First-principles data

B2AsSb [P3m1, #156] was studied in PET-MAD-S 1.6 (machine-learned potential), where its wavenumber of the lowest-lying optical phonon at the Brillouin zone centre (negative if imaginary) equals 117.4 cm⁻¹.
GaAl3Sb2As2 [Pm] (+1% uniaxial strain along [010]) was studied in DFT-r2SCAN, where its computed Eg (direct) equals 0.672 eV.
B1 lithium bromide (at 0.5 GPa) was studied in DFT-r2SCAN, where its electron effective mass equals 0.37 m_e.
FeMn2CSn [P4/mmm] (at 8 GPa) was studied in DFT-r2SCAN (remark: doubtful), where its average volume per atom equals 12.2 Å³ per atom.
In the lab, AuSn (P63/mmc) shows a volume of 22.35 Å³/atom (diffraction). δ-AuSn [P6_3/mmc, #194] was studied in DFT-PBEsol, where its average volume per atom equals 22.5 Å³ per atom.
CdZnO2 [R3m, #160] (at 6 GPa) was studied in PET-OMat-S (machine-learned potential), where its average volume per atom equals 13.8 Å³ per atom.
A sheet of gallium monoselenide (GaSe) was studied in DFT (LDA), where its computed bandgap energy equals 2.11 eV.
Within DFT-PBE, Ni4Ga2AlB2 [P4/mmm, #123] is found to have a magnetization M of 0.00 Bohr magnetons per atom.